Simulation summary

Formula & Symmetry & System & Functional & Remark & Result & measured \\
\hline
Sr$_3$Bi$_2$Se$_4$Te$_2$ & R$\bar{3}$m & - & HSE06+D3(BJ) & - & calculated smallest valence-to-conduction band gap at the same k-point 1.073 eV; m$_h$* (harmonic average over directions) 0.541 mₑ; shear modulus (VRH average) 28.65 GPa; Young's modulus (Voigt–Reuss–Hill average) 71.10 GPa; single-crystal elastic constant C11 87.97 GPa; single-crystal elastic constant C12 22.53 GPa & - \\
Ag$_2$ZnSiO$_4$ & Pc & - & mBEEF & - & calculated smallest valence-to-conduction band gap at the same k-point 1.286 eV & - \\
CuGaO2 & Pna21 & -2.4% biaxial strain in the (010) plane, other dimensions held & HSE06 & doubtful & calculated smallest valence-to-conduction band gap at the same k-point 1.052 eV & unstrained CuGaO2 (Pna21): band gap 1.47 eV (powder, diffuse reflectance absorption edge) \\
BaLaZnNbO6 & P1 & - & r2SCAN0 & - & calculated smallest valence-to-conduction band gap at the same k-point 5.949 eV & - \\